{"compound": "Ag15Pt", "space_group": "P-6m2", "method": "HSE", "DOS within ~0.4 eV of EF [states/eV per atom]": 0.255}
{"compound": "SnPd2BaSb(100) surface", "space_group": "P4/nmm", "system": "d_slab = 4.7 Å", "method": "MS-PBEl", "theoretical band-gap energy [eV]": 0.0}
{"compound": "HfRhNiSn", "space_group": "F-43m", "system": "neutral Rh-on-Hf antisite, 32-atom cell", "method": "GGA-PBEsol", "DOS within ~0.4 eV of EF [states/eV per atom]": 0.698}
{"compound": "In5Au3Sb", "space_group": "Imm2", "method": "r²SCAN", "ΔEf [eV per atom]": -0.2}
{"compound": "Ga3PAs2", "space_group": "Pm", "method": "r²SCAN", "volumetric mass density [g/cm3]": 4.935, "mean nearest-neighbor separation [Å]": 2.401, "lattice parameter a [Å]": 6.849, "cell parameter along the b axis [Å]": 3.957, "c lattice constant [Å]": 9.682, "β (conventional cell) [deg]": 90.01}
{"compound": "TiNb2V3N6", "space_group": "P1", "system": "neutral N vacancy (site 4 of 6), 36-atom cell", "method": "r²SCAN", "DOS within ~0.4 eV of EF [states/eV per atom]": 0.557}
{"compound": "Sn3Cu2Ag2Pd5", "space_group": "Imm2", "method": "GGA-PBEsol", "DOS within ~0.4 eV of EF [states/eV per atom]": 0.385}
{"compound": "HfPb2Ba4O8", "space_group": "I4/mmm", "method": "SevenNet-0 (machine-learned potential)", "mean atomic volume [A^3/atom]": 20}
{"compound": "Hf3Sc5N8", "space_group": "R-3m", "system": "C_N center (next to 2 Hf and 4 Sc), 1 out of 16", "method": "HSE", "DOS within ~0.4 eV of EF [states/eV per atom]": 0.150}
{"compound": "Ta2ZrHfGe2", "space_group": "I4mm", "method": "r²SCAN", "lattice parameter a [Å]": 3.863, "c lattice constant [Å]": 14.82}
{"compound": "BaP10", "space_group": "Cmc21", "system": "Sb_P center (site 6 of 8), 1 out of 60", "method": "r²SCAN", "lattice parameter a [Å]": 6.512, "cell parameter along the b axis [Å]": 12.91, "c lattice constant [Å]": 12.15, "average nearest-neighbor distance at the 3-coordinate dopant site [Å]": 2.515, "lattice volume change on a per-atom basis [%]": 0.998}
{"compound": "RbKSe2O8F2", "space_group": "P1", "method": "GGA-PBEsol", "volumetric mass density [g/cm3]": 3.153, "mean nearest-neighbor separation [Å]": 1.753, "lattice parameter a [Å]": 5.542, "cell parameter along the b axis [Å]": 6.008, "c lattice constant [Å]": 7.671, "Rb–neighbour distance averaged over the 9 closest atoms [Å]": 3.009}
{"compound": "SnZrS4(110) surface", "space_group": "Imma", "system": "d_slab = 5.1 Å", "method": "DFT-LDA", "electron affinity (EA) [eV]": 5.1}
{"compound": "ZnAu2Ni", "space_group": "P4mm", "method": "r2SCAN+rVV10", "DOS within ~0.2 eV of EF [states/eV per atom]": 0.373, "Fermi velocity averaged over the Fermi surface [10⁵ m/s]": 6.733}
{"compound": "Bi2SrO4", "space_group": "C2/m", "system": "Br_O center (site 3 of 4), 1 out of 16", "method": "HSE06+D3(BJ)", "remark": "doubtful: it includes the strain energy of another functional's geometry", "substitution energy E_sub [eV]": 2.6}
{"compound": "Pb3CdSnS5", "space_group": "Cm", "system": "neutral H interstitial, 30-atom cell, from the pure elements", "method": "HSE", "remark": "doubtful: it includes the strain energy of another functional's geometry", "defect formation enthalpy ΔHf [eV]": 1.5}
{"compound": "In2CoSc3", "space_group": "P4/mmm", "system": "In_Co^0 center, supercell size: 24 atoms", "method": "r²SCAN", "average outward relaxation of the first-neighbor shell around the defect [Å]": 0.134, "maximum change in position of a host atom [Å]": 0.134}
{"compound": "In4AgSbSe8", "space_group": "R3m", "method": "r²SCAN", "DOS within ~0.4 eV of EF [states/eV per atom]": 0.133}
{"compound": "TiSiO4", "space_group": "P-421m", "method": "SevenNet-0 (machine-learned potential)", "remark": "without LO-TO splitting", "highest-frequency Γ mode without LO–TO splitting [1/cm]": 852}
{"compound": "hexagonal C40 TiSi2(11-20) surface", "system": "d_slab = 8.6 Å", "method": "HSE", "theoretical band-gap energy [eV]": 0.0, "experiment": "bulk TiSi2 (Fddd): band gap 0 eV (a metal, no gap)"}
{"compound": "Sn3Zr2S7Se3", "space_group": "Cm", "system": "2D form, 2 ML", "method": "r2SCAN+D3(BJ)", "ionisation energy [eV]": 6.5}
{"compound": "Pt2TiZrSi2", "space_group": "P-4m2", "system": "Pt_Ti^0 center, supercell size: 48 atoms", "method": "HSE", "theoretical largest gap near EF [eV]": 0.584, "theoretical E_LUMO − E_HOMO [eV]": 0.425}
{"compound": "Pt3IrNb4Ca2", "space_group": "Amm2", "method": "GGA-PBEsol", "Pt–neighbour distance averaged over the 5 closest atoms [Å]": 2.619}
{"compound": "Au3Ba4(10-11) surface", "space_group": "R-3m", "system": "d_slab = 9.4 Å", "method": "GGA-PBEsol", "DOS within ~0.2 eV of EF [states/eV per atom]": 0.974}